Calculated properties

optPBE-vdW gives Nb2SSeTe2 (space group No. 156) (P3m1 atomic arrangement with 10% mixed pairs) (remark: doubtful: it includes the strain energy of another functional's geometry) a formation energy of -0.71 eV/atom. rSCAN gives K2PdS2 (space group No. 71) (remark: doubtful: it includes the strain energy of another functional's geometry) a formation energy of -1.07 eV/atom. WC gives Heusler ZrRh2Sn a formation energy of -0.77 eV/atom. optB88-vdW predicts that CsFe2Bi2 (space group No. 139) (remark: doubtful: it includes the strain energy of another functional's geometry) has a formation energy of 0.08 eV/atom. r²SCAN predicts that VCo2Ga (space group Fm-3m) has a formation energy of -0.33 eV/atom. When VCo2Ga (Fm-3m) is measured, the formation enthalpy is -113.6 kJ/mol (powder, 298 K, high-temperature direct synthesis calorimetry). RPA@r2SCAN predicts that Ni3CdAl2 (space group P4/mmm) has a formation energy of -0.43 eV/atom. LDA predicts that PbSnS3 (space group No. 63) has a formation energy of -0.58 eV/atom. HSE predicts that Sr3Al2Cd4 (space group No. 12) has a formation energy of -0.29 eV/atom. HSE predicts that SnGe8C7 (space group P3m1) (remark: doubtful: it includes the strain energy of another functional's geometry) has a formation energy of 0.79 eV/atom. SevenNet-l3i5 (machine-learned potential) predicts that ScAlSi2 (space group No. 164) has a formation energy of -0.36 eV/atom. r²SCAN predicts that BaAl2V2O8 (space group No. 147) has a formation energy of -2.97 eV/atom. r2SCAN+D3(BJ) predicts that W3S2Se4 (space group No. 156) has a formation energy of -0.71 eV/atom. PET-MAD-S 1.6 (machine-learned potential) gives TaW2Cu (space group No. 225) a formation energy of 0.47 eV/atom. WC predicts that Au2CuAsO4 (space group No. 1) (remark: doubtful: it includes the strain energy of another functional's geometry) has a formation energy of -0.39 eV/atom. HSE predicts that NiPdSi (space group P4/nmm) (remark: doubtful: it includes the strain energy of another functional's geometry) has a formation energy of -0.77 eV/atom. PET-MAD-S 1.6+D3(BJ) (machine-learned potential) predicts that C22F14 (space group No. 12) has a formation energy of -0.62 eV/atom. TM predicts that SrCu2BiF8 (space group No. 2) (remark: doubtful: it includes the strain energy of another functional's geometry) has a formation energy of -2.39 eV/atom. HSE predicts that BaLaTi2C5 (space group No. 123) (remark: doubtful: it includes the strain energy of another functional's geometry) has a formation energy of 0.50 eV/atom. PBEsol+SOC gives PoCl2 (space group No. 123) (Pmmm prior to relaxation) (remark: doubtful: it relaxed to a cell whose proportions differ from the given one's by over 8%) a formation energy of -0.47 eV/atom. PET-OMat-S (machine-learned potential) gives TiTaGe (space group P4/nmm) a formation energy of -0.43 eV/atom. MACE-MPA-0 (machine-learned potential) gives Ba5Hf4Te13 (space group No. 139) a formation energy of -1.16 eV/atom. WC predicts that CdHg2ZnTe4 (space group No. 82) (remark: doubtful: it includes the strain energy of another functional's geometry) has a formation energy of -0.19 eV/atom. GGA-PBEsol predicts that Cs2SrS2O8 (space group R-3m) has a formation energy of -2.11 eV/atom. GGA-PBEsol predicts that SrMgTi2N4 (space group P4mm) has a formation energy of -1.31 eV/atom. LDA gives MgAu2SiS4 (space group No. 121) a formation energy of -0.60 eV/atom. r2SCAN-L gives Mg2Cd2ZnSe5 (space group No. 44) a formation energy of -0.99 eV/atom. mBEEF gives BaPd5 (space group No. 216) (remark: doubtful: it includes the strain energy of another functional's geometry) a formation energy of -0.19 eV/atom. r2SCAN+SOC predicts that HfTiNbPb (space group P4mm) has a formation energy of -0.14 eV/atom. HSE gives tetragonal spinel Zn2TiO4 a formation energy of -2.28 eV/atom. As measured, it has a formation enthalpy of -1649.8 kJ/mol (tetragonal, 298 K). r²SCAN predicts that Hg3S2Se (space group No. 115) (P-4m2 atomic arrangement with 44% mixed pairs) has a formation energy of -0.21 eV/atom. GGA-PBEsol predicts that La5Ge4 (space group No. 12) has a formation energy of -0.80 eV/atom. HSE predicts that InGa2 (space group No. 139) (remark: doubtful: it relaxed to a cell whose proportions differ from the given one's by over 8%) has a formation energy of 0.06 eV/atom.